Calculated properties

[DFT-PBE] ordered Sc0.5Al0.5N (#141): calculated band gap = 0.9 eV
[DFT (r2SCAN)] In2Al8P5Sb5 (Cm): atomic volume = 26 Å³ per atom
[DFT (r2SCAN)] NiAl2 (#164): N(E) within ~0.2 eV of EF = 0.394 states/eV per atom
[DFT (r2SCAN)] YAl3B2N6 (#8): atomic volume = 11 Å³ per atom
[rigid-ion Morse (force field)] TiSiO4 (#216), +0.75% biaxial strain in the (001) plane: atomic volume = 20 Å³ per atom
[HSE06@PBE] AgTlI2 (I4/mcm), -1% biaxial strain in the (001) plane: calculated smallest direct gap = 1.873 eV
[r2SCAN+rVV10] RhCo3 (#187), at 20 GPa: net spin moment = 0.0 μB/atom
[DFT-PBEsol] W2RuFe3 (Ama2), +1% biaxial strain in the (010) plane (remark: doubtful): atomic volume = 13 Å³ per atom
[rVV10] B2Al4N3Sb3 (#156): calculated band gap = 0.0 eV
[BLYP] MnSnCl6 (#146), +1% biaxial strain in the (0001) plane: calculated band gap = 1.1 eV
[DFT-PBE] TaTi3Si4 (#47), +0.5% biaxial strain in the (100) plane: atomic volume = 15 Å³ per atom
[r2SCAN+rVV10] ZnSn3O4 (#99) (remark: doubtful): me* = 0.54 m₀
[DFT-PBEsol] Al5InGa2Sb2As6 (Pm): enthalpy of formation = -0.3 eV/atom
[DFT-PBE] MgCuO2 (#38): net spin moment = 0.0 μB/atom
[PET-OMat-S (machine-learned potential)] GaAl5PSb4As (#6), -0.75% biaxial strain in the (100) plane: atomic volume = 27 Å³ per atom
[DFT (LDA)] MoN (I4/mmm): atomic volume = 11 Å³ per atom [experiment: MoN (P63mc): volume 10.01 Å³/atom (diffraction)]